According to r2SCAN+SOC, TaCr2 in Fd-3m, no. 227 ((111)-plane biaxial strain: +2.25%) has a volume of 13.9 Å³ per atom. When unstrained TaCr2 (P63/mmc) is measured, the volume is 14.11 Å³/atom (diffraction).